Simulation summary

According to DFT (r2SCAN), ilmenite-type zinc metastannate (10 GPa) has a volume per atom of 10.9 Å³ per atom. At the DFT (PBEsol) level, potassium lithium niobium sulfide (KLiNb2S6) (space group R3) (+1% (10-10) biaxial strain) (remark: doubtful) shows a conduction-band effective mass of 1.10 m₀. At the OFR2 level, HfNb2Si2C5 (space group R3m) (-4.5% (0001) biaxial strain, out-of-plane dimension fixed) shows an average DOS within approximately ±0.2 eV of the Fermi level of 0.396 states/eV per atom. According to GW (G0W0 from HSE06), C10H10Br4N2Pt (space group C2/m) has a calculated band-gap energy of 3.02 eV. According to DFT (r2SCAN), rock-salt yttrium monotelluride has an average DOS within approximately ±0.2 eV of the Fermi level of 0.572 states/eV per atom and an average Fermi velocity of 7.987 10⁵ m/s. At the r²SCAN+D3(BJ) level, C18H8B2N4O4 (space group P-1) (remark: doubtful) shows a directionally averaged hole effective mass (harmonic mean) of 1.131 m₀. According to hybrid DFT (HSE06), the Zr-Ta-Au compound Zr3TaAu8 (space group Immm) (fixed TaNb3Au8 cell) has an average DOS within approximately ±0.4 eV of the Fermi level of 0.337 states/eV per atom. According to hybrid DFT (HSE06), lithium (Li) (space group I4/mmm) has a volume per atom of 20.7 Å³ per atom. Experiment gives Li (Im-3m) a volume of 21.61 Å³/atom (293 K, diffraction). At the DFT-LDA level, cesium hexafluorostannate (Cs2SnF6) (space group Fm-3m) shows a bulk elastic modulus of 31 GPa. According to non-SCC DFTB (tight binding), silica (SiO2) (space group P6322) (-2.4% strain along [0001], no Poisson relaxation) has a strain energy per atom of 6.563 meV/atom and a uniaxial stress σ (positive in tension) of -5.936 GPa. At the DFT (r2SCAN) level, Ni3AgIn4 (space group Im-3m) shows a volume per atom of 16.3 Å³ per atom. According to MACE-MPA-0+D3(BJ) (machine-learned potential), the Li-Lu-Ni-Pb compound LiLuNiPb (space group F-43m) (+1.5% (001) biaxial strain) has a volume per atom of 16.9 Å³ per atom. At the HISS level, chromium tantalum niobium carbide (CrTa4NbC6) (space group P2/m) shows an average DOS within approximately ±0.4 eV of the Fermi level of 0.213 states/eV per atom, a spin polarization near the Fermi level of -5.67 % and a largest atomic spin magnetic moment of 2.634 μ_B. At the mBEEF level, MnRuBr6 (space group C2/m) shows an average DOS within approximately ±0.2 eV of the Fermi level of 0.340 states/eV per atom, a spin polarization near the Fermi level of -1.14 % and a largest atomic spin magnetic moment of 4.452 μ_B. At the PBEsol+SOC level, cubic Heusler Mn3Ge (remark: doubtful) shows an average DOS within approximately ±0.2 eV of the Fermi level of 0.731 states/eV per atom, a largest atomic spin magnetic moment of 2.569 μ_B and a maximum magnitude of the site-projected orbital moment of 0.020 μ_B. In experiments on Mn3Ge (P63/mmc), the ordered moment is 2.5 μB (for Mn, roughly, at 100 K, by neutron diffraction, on a powder). At the TASK level, Zn4P6N12S (space group I-43m) shows a calculated direct gap Eg,dir of 5.942 eV. According to DFT-LDA, AuGeSb (space group F-43m) has a spectral reflectance at 589 nm of 64.40 %, a refractive index at a wavelength of 589 nm of 3.034, an absorption index k at 589 nm of 4.221, a refractive index at a wavelength of 193 nm of 0.814 and an absorption index k at 193 nm of 2.255. At the DFT (r2SCAN) level, delta-Sb2Te ([11-20], [1-100] shear strain component = +4.5%) shows a calculated band-gap energy of 0.00 eV. According to DFT (PBEsol), SrTeWO6 (space group P3) has a formation enthalpy of -2.12 eV per atom. According to DFT (r2SCAN), La4RuAg2 (space group C2/m) (at 6 GPa) has an average DOS within approximately ±0.2 eV of the Fermi level of 0.740 states/eV per atom. At the DFT (PBEsol) level, the Sr-Ag-Hg-Bi compound Sr2AgHgBi2 (space group P3m1) (+0.75% (0001) biaxial strain) shows a volume per atom of 30.3 Å³ per atom. At the SOGGA level, the Ir-Au compound IrAu3 (space group Pm-3m) shows a bulk elastic modulus of 228 GPa. At the WC level, Mg2HgCdSe4 (space group P3m1) shows a conduction-band effective mass of 0.07 m₀. According to DFT (PBEsol), Au2Al2S3Te (space group C2) has a formation enthalpy of -0.51 eV per atom.